First-principles data

r2SCAN+D3(BJ) run on Si₃GeTe₄I₄ in P1, -0.75% (010) biaxial strain finished: frequency of the lowest Γ-point optical mode (negative values denote imaginary frequencies) = 28.88 1/cm
HSE run on alpha-GeTe in R3m, at 0.5 GPa finished: volume per atom = 27.1 Å^3/atom [experiment: GeTe (Fm-3m) at ambient pressure: volume = 27.16 Å³/atom (diffraction)]
PET-OMat-S (machine-learned potential) run on Al₂AuAgO₄ in P6̄m2, +3% strain applied along the [0001] axis finished: volume per atom = 11.6 Å^3/atom
r²SCAN run on NaKGe₂H₆ in Pm finished: ε_s = 8.7
GGA-PBEsol run on Pt₂FeV in P4/mmm (remark: doubtful) finished: density of states within about 0.2 eV of the Fermi energy = 0.797 states/eV per atom, average v_F = 2.608 10⁵ m/s, spin polarization around the Fermi energy = -88.04 %, VRH shear modulus G = 142.2 GPa, E_Hill = 355.1 GPa, C11 = 355.5 GPa
SCAN+rVV10 run on CaGe2P2 in C2/m finished: density of states within about 0.4 eV of the Fermi energy = 0.088 states/eV per atom
HSE run on HfMg₂O₄ in C2/m finished: calculated energy band gap = 5.55 eV
GGA-PBEsol run on Ba2ZnO3 in Pnma finished: ε_s = 18.1